Simulation summary

Q: What does LDA give for B1 Ni4 Y1 in P6/mmm, No. 191 (+2.4% (10-10) biaxial strain)?
A: The cell volume per atom is 12 A^3/atom.

Task: estimate the PET-OMat-S (machine-learned potential) result for As1 Bi1 Fe1 Rh1 in P3m1, No. 156 (remark: not the ground state).
Answer: cell volume per atom 19 A^3/atom

Task: estimate the SevenNet-l3i5 (machine-learned potential) result for Ag1 As1 Se2 in P3m1, No. 156.
Answer: cell volume per atom 28 A^3/atom
As measured, Ag1 As1 Se2 (R-3m) has a volume of 22.54 Å³/atom (diffraction).

Q: What does MACE-MPA-0 (machine-learned potential) give for Ba1 Cl6 Cs2 Pb1 in P4/mmm, No. 123?
A: The cell volume per atom is 41 A^3/atom.

Task: estimate the CHGNet 0.3.0 (machine-learned potential) result for Al1 As1 (+1% (001) biaxial strain).
Answer: cell volume per atom 24 A^3/atom
Measurements on unstrained Al1 As1 (F-43m) find a volume of 22.67 Å³/atom (diffraction).

Task: estimate the SevenNet-l3i5 (machine-learned potential) result for Ge4 Pb2 Si1 Sn1 in Amm2, No. 38 (-1.5% (010) biaxial strain).
Answer: cell volume per atom 29 A^3/atom

Q: What does PBEsol give for As3 P1 Sn6 in R-3m, No. 166 (P = 0.5 GPa)?
A: The cell volume per atom is 29 A^3/atom.

Q: What does PET-OMAD-S (machine-learned potential) give for Ge1 Mg1 N2 in R3m, No. 160 (-2% (0001) biaxial strain)?
A: The cell volume per atom is 12 A^3/atom.

Q: What does r2SCAN give for Ni3 Sb2 Sn2 in C2/m, No. 12 (+2% (001) biaxial strain)?
A: The cell volume per atom is 18 A^3/atom.

Task: estimate the PBEsol result for Ba2SiNbS6 in P-3m1.
Answer: cell volume per atom 22 A^3/atom

Q: What does PBE give for Pd2 Pt1 in P-3m1, No. 164?
A: The cell volume per atom is 15 A^3/atom.

Task: estimate the PBEsol result for Ge7 Si1 in P3m1, No. 156.
Answer: cell volume per atom 23 A^3/atom

Q: What does PET-OMat-S (machine-learned potential) give for Hf3 O8 Ti1 in Immm, No. 71?
A: The cell volume per atom is 12 A^3/atom.

Task: estimate the AM05 result for simple cubic Sb (P = 1 GPa).
Answer: cell volume per atom 28 A^3/atom
In experiments on Sb (Pm-3m) at ambient pressure, the volume is 31.55 Å³/atom (diffraction).

Q: What does Stillinger-Weber (force field) give for Cd1 Hg1 S2 in P3m1, No. 156 (+2% axial strain in the [11-20] direction)?
A: The cell volume per atom is 25 A^3/atom.

Task: estimate the PBE result for F4 Fe1 Mg1 in Cmmm, No. 65 (-2.25% axial strain in the [001] direction).
Answer: cell volume per atom 12 A^3/atom

Q: What does r2SCAN give for As4 Ga3 In1 in P3m1, No. 156?
A: The cell volume per atom is 24 A^3/atom.

Q: What does PBE give for Co3 Rh1 in P-6m2, No. 187?
A: The cell volume per atom is 12 A^3/atom.

Task: estimate the PET-OMat-S (machine-learned potential) result for Co1 Ni1 Si4 in P4/nmm, No. 129.
Answer: cell volume per atom 13 A^3/atom

Q: What does PBEsol give for As2 B5 P3 in R3m, No. 160 (+1% (0001) biaxial strain)?
A: The cell volume per atom is 13 A^3/atom.

Task: estimate the SevenNet-0+D3(BJ) (machine-learned potential) result for Al2 As1 N1 O8 in P222, No. 16.
Answer: cell volume per atom 15 A^3/atom

Q: What does PET-OMat-S (machine-learned potential) give for Ag3 Au1 in Pmmn, No. 59?
A: The cell volume per atom is 18 A^3/atom.

Q: What does PBE give for Ga1 Sb1 Se1 Te2 in Imm2, No. 44?
A: The cell volume per atom is 28 A^3/atom.

Q: What does PBEsol give for Al2 N5 Sc3 in I4/mmm, No. 139?
A: The cell volume per atom is 10 A^3/atom.